At the mBEEF level, orthorhombic RuB₂ shows a cell volume per atom of 8.8 Å³ per atom. Measurements on it find a volume of 8.97 Å³/atom (diffraction).
According to HSE06, tetragonal KCoO₂ in P4/nmm (+2% equibiaxial strain in (001), other strain components zero) (remark: not the ground state; without LO-TO splitting) has an ω_max(Γ) of 805 cm-1.
According to PET-OMat-S (machine-learned potential), monoclinic HfZrN₂Se in C2/m has a polycrystalline transverse sound velocity of 3.166 km/s and a Debye temperature ΘD from the average sound velocity of 422.3 K.
At the MS-PBEl level, tetragonal W₂IrRu in P4/mmm shows a cell volume per atom of 14.7 Å³ per atom.